CdZnSSe (space group P3m1)
functional: PET-OMat-S (machine-learned potential)
formation energy: -0.68 eV/atom

chalcopyrite silver indium ditelluride
functional: DFT-PBEsol
elastic constant C44: 20.06 GPa
Poisson's ratio (Hill average): 0.354
longitudinal speed of sound in a polycrystal: 3.253 km/s
transverse speed of sound in a polycrystal: 1.547 km/s
elastic Debye temperature: 161.6 K
experimental value: longitudinal speed of sound 3.12 km/s (at room temperature, by ultrasonic pulse-echo, on a polycrystal), transverse speed of sound 1.504 km/s (polycrystal, 295 K, ultrasonic pulse-echo), Debye temperature 156 K (calorimetric, low-temperature heat capacity)

Sc2GaN3 (space group P-3m1, trigonal)
functional: GW (G0W0@PBE)
calculated band gap: 1.74 eV

cubic antiperovskite K3OI
functional: DFT-PBEsol
mean electron effective mass: 0.31 m_e

BaCu2Se2 (space group I4/mmm, tetragonal), (001) biaxial strain, ε = -1%
functional: DFT-r2SCAN
remark: doubtful
hole mass (harmonic mean over directions): 0.356 m_e

Ru3Ag (space group P4/mmm, tetragonal)
functional: DFT (LDA)
formation energy: 0.36 eV/atom

3C-SiC (space group F-43m), +2% uniaxial strain along [110]
functional: PBE0
calculated band gap: 2.79 eV
experimental value: unstrained SiC (β (cubic, diamond-type), F-43m): band gap 2.2 eV

B2 RuGa (space group Pm-3m), at 4.5 GPa
functional: PET-MAD-S 1.6 (machine-learned potential)
volume: 13.2 Å³/atom
experimental value: RuGa (Pm-3m) at ambient pressure: volume 13.64 Å³/atom (diffraction)

hcp osmium
functional: DFT-PBE
volume: 14.3 Å³/atom
experimental value: volume 13.98 Å³/atom (diffraction)

diberyllium carbide (Be2C) (space group Fm-3m, cubic)
functional: PBEsol on HSE06 bands + spin-orbit coupling
electron mobility at 300 K (mean over directions): 2195 cm²/(V s)
electron mobility at 300 K (along the stress): 2195 cm²/(V s)
electron mobility at 300 K (across the stress, on average): 2195 cm²/(V s)
hole mobility at 300 K (mean over directions): 898.8 cm²/(V s)
hole mobility at 300 K (along the stress): 898.8 cm²/(V s)
hole mobility at 300 K (across the stress, on average): 898.8 cm²/(V s)

BeZnS2 (space group P3m1), +2% uniaxial strain along [0001]
functional: DFT-PBEsol
hole mass (harmonic mean over directions): 0.533 m_e
shear modulus (Hill average): 44.89 GPa
Young's modulus (Hill average): 113.7 GPa
elastic constant C11: 141.3 GPa
elastic constant C12: 54.20 GPa

C (space group Fd-3m), -1.6% biaxial strain in the (001) plane
functional: GLLB-SC
calculated band gap: 5.11 eV
experimental value: unstrained C (diamond, Fd-3m): band gap 5.48 eV (CVD)

wurtzite zinc monoxide (space group P63mc, hexagonal), -2% uniaxial deformation along [0001]
functional: GW (G0W0@PBE)
calculated smallest direct gap: 1.901 eV
experimental value: unstrained ZnO (P63mc): band gap 3.3 eV (298 K)

PdF3 (space group R-3c)
functional: DFT-PBEsol
density: 5.086 g/cm³
mean distance to the nearest neighbour: 2.011 Å
lattice constant a: 5.120 Å
lattice constant c: 14.10 Å
mean distance from the Pd site to its 6 nearest neighbours: 2.011 Å
experimental value: a = 5.009, c = 14.118 Å (PdF3 type)

hexagonal lanthanum oxysulphide (space group P-3m1, trigonal), (0001) biaxial strain, ε = +1.6%
functional: MACE-MPA-0 (machine-learned potential)
energy relative to the unstrained cell: 4.767 meV/atom
mean in-plane stress, positive in tension: 2.322 GPa

brucite (MgH2O2), +1% uniaxial deformation along [11-20]
functional: PBE+rVV10L
volume: 8.1 Å³/atom
experimental value: unstrained MgH2O2 (P-3m1): volume 8.15 Å³/atom (diffraction)